formula	space group	theory	formation energy [eV/atom]	measured
Co2MnAl	Fm-3m	r2SCAN	-0.36	Co2MnAl (alloy, Pm-3m): formation enthalpy -110.4 kJ/mol (298 K, high-temperature direct synthesis calorimetry)
AlZnCsS3	Amm2	r2SCAN	-1.31	-
TlGaAs2	Pmc21	r²SCAN+rVV10	-0.14	-
PbNa5Sb	Cm	r2SCAN	-0.33	-
AlAgMg	Imma	r2SCAN	-0.14	-
rhombohedral ZrPbO3	R3m	PBEsol	-2.53	-
InCdLiSe3	Cm	r²SCAN+rVV10	-0.92	-
Pt3Mn2Ca	P6/mmm	r2SCAN	-0.72	-